Computed values

Compound & Symmetry & Case & Functional & V/N [Å3/atom] & experiment \\
\hline
Sr2B6O11 & C2 & - & PBE & 12 & - \\
sodium silver tantalum selenide Na2AgTaSe4 & P-42m & - & r2SCAN+rVV10 & 38 & - \\
Ni2B3S3 & R-3 & - & PBE & 13 & - \\
CuCaAsF & P4/nmm & - & r2SCAN & 16 & - \\
neodymium actinium iron oxide NdAc3Fe4O12 & P4_2/mmc & - & r2SCAN+U & 12 & - \\
Ti-Os-Zn compound Ti6Os2Zn & Fmmm & - & r2SCAN+rVV10 & 15 & - \\
TcRb2OF4 & Cmc2_1 & - & r2SCAN & 20 & - \\
magnesium dichloride & P-3m1 & - & PBE & 27 & volume 22.68 Å³/atom (diffraction) \\
cesium bismuth bromide Cs4BiBr3 & C2/m & - & r2SCAN+rVV10 & 41 & - \\
ZrCu2Si2 & I4/mmm & - & r2SCAN & 14 & - \\
Mn2Ir & I41/amd & - & r2SCAN & 14 & - \\
T2-Al2MgC2 & - & - & r2SCAN & 11 & volume 11.49 Å³/atom (298 K, diffraction) \\
Sm-Mg-Pt compound SmMgPt & P-62m & - & PBE & 22 & volume 21.82 Å³/atom (diffraction) \\
iron cobalt phosphide Fe5CoP2 & C2 & - & r2SCAN & 11 & - \\
Cs3TlF6 & Fm-3m & - & r2SCAN & 24 & Cs3TlF6 (I4/mmm): volume 22.22 Å³/atom (diffraction) \\
rubidium chromium fluoride RbCr2F6 & Imma & - & r2SCAN+U & 15 & - \\
ferroferric oxide & C2/m & - & r2SCAN+U & 11 & Fe3O4 (Fd-3m): volume 10.60 Å³/atom (298 K, diffraction) \\
EuCa2SbO6 & R3 & - & r2SCAN & 14 & - \\
rhodium iridium silicide Rh2Ir3Si3 & Pbam & spin polarization neglected & PBE & 14 & - \\
Pt2SBr2 & I-4m2 & spin polarization neglected & PBE & 26 & - \\
LuBa2O3F & P4/nmm & - & HSEsol & 17 & - \\
Ra-Cd-Tl compound RaCdTl & P6_3/mmc & - & r2SCAN & 36 & - \\
SrSiN2 & Pna21 & - & r2SCAN & 14 & SrSiN2 (P21/c): volume 13.81 Å³/atom (diffraction) \\
Ni3Si2P2 & C2/m & - & PBE & 13 & - \\